[r2SCAN] Ga7Sn8RuF40 in P-1 (remark: the magnetic order is undecided): largest atomic magnetic moment = 0.64 μB, saturation magnetization = 0.01 T, energy of the lowest non-ferromagnetic order relative to the ferromagnetic state = 0.0 meV per magnetic atom
[r2SCAN] Sc2Ta2C3 in R-3m, rhombohedral: largest atomic magnetic moment = 0.10 μB, saturation magnetization = 0.00 T, magnitude of the spin polarisation P at the Fermi energy = 0.00 %, energy of the lowest non-ferromagnetic order relative to the ferromagnetic state = -31 meV per magnetic atom
[r2SCAN] perovskite erbium ferrite (remark: 4f moments left out): largest atomic magnetic moment = 3.80 μB, saturation magnetization = 0.00 T, energy of the lowest non-ferromagnetic order relative to the ferromagnetic state = -279 meV per magnetic atom; vs experiment: ordered moment 5.8 μB (for Er, 1.25 K), saturation magnetisation 0.008093 T (weak ferromagnetism of canted antiferromagnet)
[r2SCAN+rVV10] NiSn15Te16 in R3m, rhombohedral (remark: the magnetic order is undecided): largest atomic magnetic moment = 1.24 μB, saturation magnetization = 0.00 T, magnitude of the spin polarisation P at the Fermi energy = 0.00 %, energy of the lowest non-ferromagnetic order relative to the ferromagnetic state = -2 meV per magnetic atom
[r2SCAN] NdMn6Ge6 in Amm2, orthorhombic (remark: 4f moments left out): largest atomic magnetic moment = 3.47 μB, saturation magnetization = 0.00 T, magnitude of the spin polarisation P at the Fermi energy = 0.00 %, energy of the lowest non-ferromagnetic order relative to the ferromagnetic state = -29 meV per magnetic atom
[r2SCAN] CoSn4 in Ccce, orthorhombic (remark: the magnetic order is undecided): largest atomic magnetic moment = 0.50 μB, saturation magnetization = 0.00 T, magnitude of the spin polarisation P at the Fermi energy = 0.00 %, energy of the lowest non-ferromagnetic order relative to the ferromagnetic state = -2 meV per magnetic atom
[r2SCAN] Co3GaC in Pm-3m, cubic: largest atomic magnetic moment = 0.99 μB, saturation magnetization = 0.65 T, magnitude of the spin polarisation P at the Fermi energy = 2 %, energy of the lowest non-ferromagnetic order relative to the ferromagnetic state = 17 meV per magnetic atom
[r2SCAN] Co3Ga2 in P4/mmm, tetragonal (remark: the magnetic order is undecided): largest atomic magnetic moment = 2.19 μB, saturation magnetization = 0.49 T, magnitude of the spin polarisation P at the Fermi energy = 33 %, energy of the lowest non-ferromagnetic order relative to the ferromagnetic state = 72 meV per magnetic atom
[HSE06] MnCr2O4 in Fd-3m: largest atomic magnetic moment = 4.04 μB, saturation magnetization = 0.31 T, energy of the lowest non-ferromagnetic order relative to the ferromagnetic state = -36 meV per magnetic atom; vs experiment: saturation moment per atom 0.171 μB (spinel, net moment below Curie temperature, conical spiral structure)
[HSE06] Cu8Ti15RuO40 in P1 (remark: the magnetic order is undecided): largest atomic magnetic moment = 1.08 μB, saturation magnetization = 0.03 T, energy of the lowest non-ferromagnetic order relative to the ferromagnetic state = -8 meV per magnetic atom
[r2SCAN] Ho3FeB7 in Cmcm (remark: 4f moments left out; the magnetic order is undecided): largest atomic magnetic moment = 0.34 μB, saturation magnetization = 0.05 T, magnitude of the spin polarisation P at the Fermi energy = 8 %, energy of the lowest non-ferromagnetic order relative to the ferromagnetic state = 1 meV per magnetic atom
[PBEsol] Mg36TcIr17 in P4/mmm, tetragonal: largest atomic magnetic moment = 1.09 μB, saturation magnetization = 0.00 T, magnitude of the spin polarisation P at the Fermi energy = 0.00 %, energy of the lowest non-ferromagnetic order relative to the ferromagnetic state = -4 meV per magnetic atom
[r2SCAN] YNbSi in P4/nmm, tetragonal: largest atomic magnetic moment = 0.22 μB, saturation magnetization = 0.13 T, magnitude of the spin polarisation P at the Fermi energy = 31 %, energy of the lowest non-ferromagnetic order relative to the ferromagnetic state = 8 meV per magnetic atom
[r2SCAN+rVV10] Sc5TaC4 in Cm, monoclinic: largest atomic magnetic moment = 0.15 μB, saturation magnetization = 0.05 T, magnitude of the spin polarisation P at the Fermi energy = 7 %
[r2SCAN+U+rVV10] Li3CrV2O6 in C2/m, monoclinic: largest atomic magnetic moment = 2.40 μB, saturation magnetization = 0.00 T, energy of the lowest non-ferromagnetic order relative to the ferromagnetic state = -60 meV per magnetic atom
[r2SCAN+U] HfVO4 in P2/c: largest atomic magnetic moment = 0.78 μB, saturation magnetization = 0.00 T, energy of the lowest non-ferromagnetic order relative to the ferromagnetic state = -1 meV per magnetic atom
[HSE06] paramontroseite vanadium(IV) oxide in Pnma, orthorhombic: largest atomic magnetic moment = 0.78 μB, saturation magnetization = 0.36 T, energy of the lowest non-ferromagnetic order relative to the ferromagnetic state = 4 meV per magnetic atom
[r2SCAN] Mn3Co2RhAs3 in Amm2: largest atomic magnetic moment = 3.80 μB, saturation magnetization = 0.91 T, magnitude of the spin polarisation P at the Fermi energy = 22 %, energy of the lowest non-ferromagnetic order relative to the ferromagnetic state = 14 meV per magnetic atom
[r2SCANh] Cu8Cd3Sn4MoTe8Se8 in Imm2, orthorhombic: largest atomic magnetic moment = 1.13 μB, saturation magnetization = 0.02 T
[r2SCAN] USn2 in Cmmm, orthorhombic: largest atomic magnetic moment = 2.56 μB, saturation magnetization = 0.00 T, magnitude of the spin polarisation P at the Fermi energy = 0.00 %, energy of the lowest non-ferromagnetic order relative to the ferromagnetic state = -72 meV per magnetic atom; vs experiment: ordered moment 1.56 μB (for U, 1.5 K, neutron powder diffraction)
[r2SCAN] SrLaZnRuO6 in Pc, monoclinic: largest atomic magnetic moment = 1.55 μB, saturation magnetization = 0.00 T, energy of the lowest non-ferromagnetic order relative to the ferromagnetic state = -17 meV per magnetic atom
[r2SCAN+rVV10] FeIn31Te16S32 in Cm, monoclinic (remark: the magnetic order is undecided): largest atomic magnetic moment = 3.58 μB, saturation magnetization = 0.02 T, energy of the lowest non-ferromagnetic order relative to the ferromagnetic state = 0.0 meV per magnetic atom
[r2SCAN] Rh36IrSn23 in R3, rhombohedral (remark: the magnetic order is undecided): largest atomic magnetic moment = 0.71 μB, saturation magnetization = 0.02 T, magnitude of the spin polarisation P at the Fermi energy = 18 %, energy of the lowest non-ferromagnetic order relative to the ferromagnetic state = 1 meV per magnetic atom
[r2SCAN] Sc6Al2O in P-3m1, trigonal (remark: the magnetic order is undecided): largest atomic magnetic moment = 0.21 μB, saturation magnetization = 0.20 T, magnitude of the spin polarisation P at the Fermi energy = 17 %
[r2SCAN] V2Al in Fmmm, orthorhombic (remark: the magnetic order is undecided): largest atomic magnetic moment = 0.52 μB, saturation magnetization = 0.00 T, magnitude of the spin polarisation P at the Fermi energy = 0.00 %, energy of the lowest non-ferromagnetic order relative to the ferromagnetic state = -1 meV per magnetic atom
[PBEsol] CrTi2O6 in P-31m, trigonal: largest atomic magnetic moment = 1.70 μB, saturation magnetization = 0.27 T, magnitude of the spin polarisation P at the Fermi energy = 100 %, energy of the lowest non-ferromagnetic order relative to the ferromagnetic state = 61 meV per magnetic atom
[r2SCAN] Sr3PaO6 in R-3, rhombohedral: largest atomic magnetic moment = 0.15 μB, saturation magnetization = 0.06 T, magnitude of the spin polarisation P at the Fermi energy = 100 %
[r2SCANh] LaMnSbO6 in P312, trigonal: largest atomic magnetic moment = 2.58 μB, saturation magnetization = 0.00 T, energy of the lowest non-ferromagnetic order relative to the ferromagnetic state = -2 meV per magnetic atom
[r2SCAN] orthorhombic Ca3Mn2O7 in Cmc21, orthorhombic: largest atomic magnetic moment = 2.40 μB, saturation magnetization = 0.00 T, energy of the lowest non-ferromagnetic order relative to the ferromagnetic state = -42 meV per magnetic atom
[r2SCAN] Sc6Zr2O in C2/m, monoclinic: largest atomic magnetic moment = 0.16 μB, saturation magnetization = 0.00 T, magnitude of the spin polarisation P at the Fermi energy = 0.00 %, energy of the lowest non-ferromagnetic order relative to the ferromagnetic state = -6 meV per magnetic atom
[r2SCAN] CrZr23N12 in Pmm2: largest atomic magnetic moment = 2.61 μB, saturation magnetization = 0.00 T, magnitude of the spin polarisation P at the Fermi energy = 0.00 %
[r2SCAN+U] Mo2O3 in R-3c: largest atomic magnetic moment = 1.70 μB, saturation magnetization = 0.00 T, energy of the lowest non-ferromagnetic order relative to the ferromagnetic state = -203 meV per magnetic atom